Zr2Nb2WRe (No. 12) by GGA-PBE -> calculated band gap 0.00 eV
Y6ScAlN8 (No. 12) by GGA-PBEsol (remark: doubtful: the gap is so narrow that the bands may be crossed or inverted) -> calculated band gap 0.12 eV
ordered Ga0.5Al0.5N (No. 156), P3m1 order with 38% unlike pairs by GGA-PBEsol -> calculated band gap 2.68 eV
MgZnSSe (P3m1), on the lattice of CdZnSSe by GGA-PBE -> calculated band gap 1.47 eV
PdB (No. 62) by GGA-PBEsol -> calculated band gap 0.00 eV
sulfur (No. 12), at 4.5 GPa by PW91 -> calculated band gap 0.00 eV [measured: S (Fddd) at ambient pressure: band gap = 2.5 eV]
Al2NP (No. 187) by DFT-LDA -> calculated band gap 0.37 eV
CSi3 (R-3m) by GGA-PBEsol -> calculated band gap 0.00 eV
Ge4SSe3 (Pm), +1% biaxial strain in the (001) plane, other dimensions held by vdW-DF-cx -> calculated band gap 0.93 eV [measured: GeS0.25Se0.75 (alloy, Pnma): band gap = 1.27 eV (nanostructure, diffuse reflectance)]
sodium oxide (No. 224) by r²SCANh -> calculated band gap 1.72 eV
alpha-cristobalite silica by r2SCAN meta-GGA -> calculated band gap 6.07 eV [measured: SiO2 (phase not stated): band gap = 9.0 eV (indirect)]
In2GaAlP4 (No. 160), +1.2% uniaxial strain along [11-20] by GGA-PBE -> calculated band gap 0.75 eV [measured: unstrained Al0.25Ga0.25In0.5P (alloy, F-43m): band gap = 2.25 eV (disordered alloy, at direct-indirect crossover composition)]
In2PBr, 2D form by HSE06@PBE -> calculated band gap 0.55 eV
ordered In0.5Ga0.5S (No. 160) by HSE06@PBE -> calculated band gap 1.63 eV
PtCrO2 (No. 12), +2.4% uniaxial strain along [001] by DFT-LDA -> calculated band gap 0.00 eV
NbMo2CN2 (P3m1), +4.5% shear strain between [0001] and [11-20] by DFT-LDA -> calculated band gap 0.00 eV
rubidium graphite (No. 70), on the lattice of KC8 by GGA-PBE -> calculated band gap 0.00 eV [measured: unstrained RbC8 (Fddd): band gap = 0 eV (a metal, no gap)]
gallium tantalate (No. 36), +2% biaxial strain in the (010) plane, other dimensions held by GLLB-SC -> calculated band gap 4.31 eV [measured: unstrained GaTaO4 (P2/c): band gap = 4.61 eV (powder, diffuse reflectance)]
Ca2MgH4P2O10 (No. 2), +2% biaxial strain in the (001) plane by GGA-PBEsol -> calculated band gap 5.36 eV
zinc-blende GaAs (F-43m), +1% biaxial strain in the (110) plane by PW91 -> calculated band gap 0.25 eV [measured: unstrained GaAs (zincblende, F-43m): band gap = 1.4 eV]
ordered Zr0.25Ti0.75O2 (No. 10) by GFN1-xTB (tight binding) -> calculated band gap 1.63 eV
ReMoS2Se2 (No. 156) by LDA (VWN) -> calculated band gap 0.00 eV
ZrSnSe4, sheet, +0.8% biaxial strain in its plane by PBE+SOC -> calculated band gap 0.00 eV
PbBi (No. 123) by GGA-PBEsol -> calculated band gap 0.00 eV